Simulation summary

Au3FeZr2 (space group R-3m) by PET-OMat-S (machine-learned potential) (remark: without LO-TO splitting) -> highest optical phonon frequency at Γ 276 cm^-1
Sn2GaLiO6 (space group R3) by SevenNet-0 (machine-learned potential) (remark: without LO-TO splitting) -> highest optical phonon frequency at Γ 620 cm^-1
Sb2Te3 (space group R-3m), +1% biaxial strain in the (0001) plane by optB88-vdW (remark: without LO-TO splitting) -> highest optical phonon frequency at Γ 153 cm^-1 [measured: unstrained Sb2Te3 (rhombohedral layered tetradymite type, R-3m): highest zone-centre phonon 165.3 cm⁻¹ (single crystal, 300 K, Raman spectroscopy)]
Lu2Si2O7 (space group C2/m) by PBE (remark: without LO-TO splitting) -> highest optical phonon frequency at Γ 1061 cm^-1